Simulation summary

PET-OMat-S (machine-learned potential) predicts that monoclinic tantalum molybdenum chromium nitride Ta3Mo2CrN6 (C2/m) has a cell volume per atom of 10.2 Å³ per atom.

PET-MAD-S 1.6+D3(BJ) (machine-learned potential) predicts that trigonal Al3AsSb2 (P3m1) has a cell volume per atom of 26.9 Å³ per atom.

PET-MAD-S 1.6 (machine-learned potential) gives Ti2CSi (R-3m) a cell volume per atom of 13.0 Å³ per atom.

MACE-MPA-0 (machine-learned potential) gives SnSi3Ge4 (I212121) a cell volume per atom of 23.3 Å³ per atom.

SevenNet-l3i5 (machine-learned potential) predicts that Sr2HfMnO6 (P4/mmm) (at 20 GPa) (remark: not the ground state) has a cell volume per atom of 11.7 Å³ per atom.

vdW-DF-cx predicts that orthorhombic SrTiO2Se (Pmm2) has a cell volume per atom of 17.5 Å³ per atom.

GGA-PBEsol predicts that orthorhombic vanadium cobalt silicide VCoSi (Pnma) has a cell volume per atom of 11.8 Å³ per atom. As measured, VCoSi (Pnma) has a volume of 12.23 Å³/atom (293 K, diffraction).

SevenNet-l3i5 (machine-learned potential) gives orthorhombic hafnium titanium tin oxide Hf2TiSnO8 (Immm) (+1.5% uniaxial strain along [010]) a cell volume per atom of 12.3 Å³ per atom.

GGA-PBEsol gives monoclinic MnSe2O6 (P2_1/c) (+1.5% uniaxial strain along [001]) a cell volume per atom of 13.7 Å³ per atom.

PBE+D3(BJ) gives NbW3S8 (Pmm2) (+1% biaxial strain in the (010) plane) a cell volume per atom of 17.9 Å³ per atom.

PET-OMat-S (machine-learned potential) predicts that C40 VSi2 (P6_422) (-1.5% uniaxial strain along [11-20]) has a cell volume per atom of 12.7 Å³ per atom. As measured, unstrained VSi2 (P6422) has a volume of 12.82 Å³/atom (diffraction).

MACE-MPA-0+D3(BJ) (machine-learned potential) gives Y2Sc4InN7 (I4mm) a cell volume per atom of 12.5 Å³ per atom.